Cd1 Se2 Zn1 [R3m, rhombohedral] was studied in PET-OMAD-S (machine-learned potential), where its average volume per atom equals 25 Å³/atom.

Within PET-OMat-S (machine-learned potential), Ni2 S1 Sc2 Sn1 [R3m, rhombohedral] (-1% biaxial strain in the (0001) plane) is found to have an average volume per atom of 17 Å³/atom.

ScCu2GaO4 [P-3m1] (+3% biaxial strain in the (0001) plane) was studied in DFT (PBEsol), where its average volume per atom equals 12 Å³/atom.

4H-SiC (at 12 GPa, started as P63mc (form 1)) was studied in PET-OMat-S (machine-learned potential), where its average volume per atom equals 10 Å³/atom. Measurements on SiC (R3m) at ambient pressure find a volume of 10.35 Å³/atom (diffraction).

L12 ScGa3 [Pm-3m] was studied in DFT (PBEsol), where its average volume per atom equals 17 Å³/atom. Experimentally, it has a volume of 17.17 Å³/atom (diffraction).

Bi1 Fe1 O3 [R3m, rhombohedral] (at 8 GPa) was studied in PET-OMat-S (machine-learned potential), where its average volume per atom equals 12 Å³/atom. In the lab, Bi1 Fe1 O3 (R3c) at ambient pressure shows a volume of 12.40 Å³/atom (10 K, diffraction).

Cs1 La1 Nb2 O7 [P4/mmm, tetragonal] (+1% uniaxial strain along [100]) was studied in DFT (PBE), where its average volume per atom equals 16 Å³/atom. Measurements on unstrained Cs1 La1 Nb2 O7 (P4/mmm) find a volume of 15.49 Å³/atom (296 K, diffraction).

I3 La1 [P6₃/m, hexagonal] was studied in revPBE+D3, where its average volume per atom equals 39 Å³/atom.